Computed values

Pt in R-3m, +2% biaxial strain in the (0001) plane by WC => volume per atom 15.4 Å3/atom [measured: unstrained Pt (Fm-3m): volume = 15.08 Å³/atom (diffraction)]
SnF4 in C2/c, P = 4 GPa by rVV10 => volume per atom 11.2 Å3/atom [measured: SnF4 (I4/mmm) at ambient pressure: volume = 13.01 Å³/atom (diffraction)]
C18H10Cl2N2O4 in P21/c by rVV10 => volume per atom 10.1 Å3/atom [measured: volume = 10.73 Å³/atom (300 K, diffraction)]
IrNiSi in P4/nmm by LDA => volume per atom 12.0 Å3/atom
Cr2Ru3Cu in P4/mmm by PBEsol => volume per atom 12.5 Å3/atom
BiInF6 in R-3 by r2SCAN => volume per atom 16.5 Å3/atom
CoNi3Si4 in R3, +1% biaxial strain in the (11-20) plane by MACE-MPA-0 (machine-learned potential) => volume per atom 11.2 Å3/atom
Mo2CrRuN4 in P-3m1, P-3m1 ordering, 9% unlike pairs by PET-OMat-S (machine-learned potential) => volume per atom 9.8 Å3/atom
MgPd6In in P4/mmm by PBEsol => volume per atom 15.3 Å3/atom
TaNbN2 in Pc by r2SCAN => volume per atom 10.8 Å3/atom
Hf2VSi2 in P4/mbm by BLYP => volume per atom 17.2 Å3/atom
Fe2Pd3Pt2Ni in Amm2, -4.5% [010] uniaxial strain by PBEsol => volume per atom 13.3 Å3/atom
CaVSe3 in Pnma by r2SCAN+rVV10 => volume per atom 21.7 Å3/atom
Ag2ZnSiSe2Te2 in C2 by MACE-MPA-0 (machine-learned potential) => volume per atom 27.9 Å3/atom
ZnGa2SiO6 in P-6m2 by rev-vdW-DF2 => volume per atom 10.7 Å3/atom
Co2Cu3In5 in P3m1, P = 8 GPa by r2SCAN => volume per atom 16.3 Å3/atom
CaMnAlIn2 in P4/mmm by PBEsol (remark: not the ground state; doubtful) => volume per atom 22.5 Å3/atom
BiSc5Se6Te3 in P3m1 by HSE06+D3 => volume per atom 27.5 Å3/atom
SnS2 in P42/nmc by MACE-MPA-0+D3(BJ) (machine-learned potential) => volume per atom 25.1 Å3/atom
Hf4SnS7Se3 in P3m1 by HSE06+D3 => volume per atom 23.8 Å3/atom
Be2ZnCd2SSe4 in Cm, P1 ordering, 50% unlike pairs by HSE06 => volume per atom 21.9 Å3/atom
MgLu2S3 in P-3m1 by HSE06 => volume per atom 19.0 Å3/atom
Cd3Zn2Te5 in Cm by PET-OMat-S (machine-learned potential) => volume per atom 33.5 Å3/atom
Pb2MgSe3 in Immm by HSE06 => volume per atom 26.5 Å3/atom